Computed values

Measurements on unstrained HfSiO4 (hafnon, I41/amd) find a = 6.573, c = 5.964 Å. Measurements on unstrained HfSiO4 (zircon type (hafnon), I41/amd) find a density of 6.97 g/cm³ (synthetic). With HSE06, we obtain for HfSiO4 (I41/amd) (-0.5% biaxial strain in the (001) plane) a lattice parameter a of 6.527 Å, a lattice parameter c of 5.965 Å, a mass per unit volume of 7.072 g/cm^3, a mean nearest-neighbour distance of 1.699 Å, a shortest center-to-vertex distance in the Hf coordination polyhedron of 2.097 Å and a longest Hf bond length in the first coordination shell of 2.254 Å.
As measured, ZrRuSi (P-62m) has a = 6.684, c = 3.672 Å (Fe2P type, 298 K). With r2SCAN, we obtain for ZrRuSi (P-62m) a lattice parameter a of 6.679 Å, a lattice parameter c of 3.696 Å, a mass per unit volume of 7.689 g/cm^3, a mean nearest-neighbour distance of 2.578 Å and a minimum distance from Ru to any other atom of 2.463 Å.
When C14H10 (P21) is measured, a = 8.474, b = 6.172, c = 9.48 Å (299 K, X-ray diffraction, on the paper's own axes). With HSE06+D3, we obtain for C14H10 (P21) a lattice parameter a of 8.532 Å, a length of lattice vector b of 5.928 Å, a lattice parameter c of 9.301 Å, a mass per unit volume of 1.269 g/cm^3, a mean nearest-neighbour distance of 1.137 Å and a conventional unit-cell parameter β of 97.54 deg.
Calculations on Mo2Cu3Ni3 (P-6m2) with r2SCAN yield a lattice parameter a of 5.177 Å, a lattice parameter c of 4.185 Å, a mass per unit volume of 9.550 g/cm^3, a mean nearest-neighbour distance of 2.542 Å, a shortest center-to-vertex distance in the Cu coordination polyhedron of 2.514 Å and a longest Cu bond length in the first coordination shell of 2.662 Å.
With r2SCAN, we obtain for Tl2CuCl2Br2 (I4/mmm) (+2% biaxial strain in the (110) plane) a lattice parameter a of 4.885 Å, a lattice parameter c of 16.59 Å, a mass per unit volume of 5.900 g/cm^3, a mean nearest-neighbour distance of 2.739 Å, a shortest center-to-vertex distance in the Cu coordination polyhedron of 2.443 Å and a longest Cu bond length in the first coordination shell of 2.582 Å.
With r²SCAN+D3(BJ), we obtain for ordered SnS1.5Se0.5 (Fmm2) (at 12 GPa) a lattice parameter a of 6.458 Å, a length of lattice vector b of 9.470 Å, a lattice parameter c of 7.493 Å, a mass per unit volume of 5.980 g/cm^3, a mean nearest-neighbour distance of 2.460 Å and a mean Sn-site bond distance (CN = 10) of 2.880 Å.
Experimentally, MoPt (Pmma) has a = 4.475, b = 2.729, c = 4.914 Å (on the paper's own axes). Experimentally, unstrained MoPt (phase not stated) has a density of 15.7 g/cm³ (approximate). Calculations on B19 MoPt (-1.5% biaxial strain in the (001) plane) with r2SCAN yield a lattice parameter a of 4.409 Å, a length of lattice vector b of 2.688 Å, a lattice parameter c of 5.008 Å, a mass per unit volume of 16.29 g/cm^3, a mean nearest-neighbour distance of 2.688 Å and a shortest center-to-vertex distance in the Pt coordination polyhedron of 2.688 Å.
Calculations on GaSCl (Amm2) (-0.75% biaxial strain in the (001) plane) with HSE06+D3 yield a lattice parameter a of 3.558 Å, a length of lattice vector b of 7.061 Å, a lattice parameter c of 6.614 Å, a mass per unit volume of 2.743 g/cm^3, a mean nearest-neighbour distance of 2.141 Å and a shortest center-to-vertex distance in the Cl coordination polyhedron of 2.122 Å.
With PBE+U, we obtain for BaHo2Ni2O7 (C2/m) a lattice parameter a of 5.548 Å, a length of lattice vector b of 19.62 Å, a lattice parameter c of 5.455 Å and a conventional unit-cell parameter β of 90.30 deg.
With PBEsol, we obtain for NbRuCo4 (F-43m) (+1.5% biaxial strain in the (111) plane) a lattice parameter a of 6.620 Å, a mass per unit volume of 9.842 g/cm^3, a mean nearest-neighbour distance of 2.447 Å, a shortest center-to-vertex distance in the Co coordination polyhedron of 2.313 Å, a longest Co bond length in the first coordination shell of 2.376 Å and a strain perpendicular to the (111) plane of -1.232 %.
Calculations on ordered Cd0.2Hg0.8Se0.6S0.2Te0.2 (C2221) (+1% biaxial strain in the (010) plane) with r2SCAN yield a lattice parameter a of 6.284 Å, a length of lattice vector b of 30.32 Å, a lattice parameter c of 6.284 Å, a mass per unit volume of 7.277 g/cm^3, a mean nearest-neighbour distance of 2.642 Å and a shortest center-to-vertex distance in the Te coordination polyhedron of 2.815 Å.
With HSE06, we obtain for Li4OBr2 (I4/mmm) (+2% biaxial strain in the (110) plane) a lattice parameter a of 3.924 Å, a lattice parameter c of 14.07 Å, a mass per unit volume of 3.121 g/cm^3, a mean nearest-neighbour distance of 2.150 Å, a shortest center-to-vertex distance in the Li coordination polyhedron of 1.880 Å and a longest Li bond length in the first coordination shell of 1.962 Å.
With PBEsol, we obtain for CaMnAsH (P4/nmm) (at 15 GPa) a lattice parameter a of 3.681 Å, a lattice parameter c of 7.362 Å, a mass per unit volume of 5.690 g/cm^3, a mean nearest-neighbour distance of 2.228 Å, a shortest center-to-vertex distance in the As coordination polyhedron of 2.338 Å and a longest As bond length in the first coordination shell of 2.338 Å.
When InNbO4 (P2/c) is measured, a = 4.836, b = 5.771, c = 5.144 Å (powder X-ray diffraction, on the paper's own axes). With r2SCAN, we obtain for monoclinic InNbO4 (-1.6% uniaxial strain along [100]) a lattice parameter a of 4.784 Å, a length of lattice vector b of 5.845 Å, a lattice parameter c of 5.187 Å, a mass per unit volume of 6.222 g/cm^3, a mean nearest-neighbour distance of 1.955 Å and a shortest center-to-vertex distance in the In coordination polyhedron of 2.117 Å.
With PBEsol, we obtain for FeNi6Sb (P4/mmm) a lattice parameter a of 3.608 Å, a lattice parameter c of 7.098 Å, a mass per unit volume of 9.520 g/cm^3 and a mean nearest-neighbour distance of 2.477 Å.
With r2SCAN, we obtain for LaTeO (Cmce) (+1% biaxial strain in the (001) plane) a lattice parameter a of 14.26 Å, a length of lattice vector b of 6.421 Å, a lattice parameter c of 6.301 Å, a mass per unit volume of 6.506 g/cm^3, a mean nearest-neighbour distance of 2.558 Å and a shortest center-to-vertex distance in the O coordination polyhedron of 2.438 Å.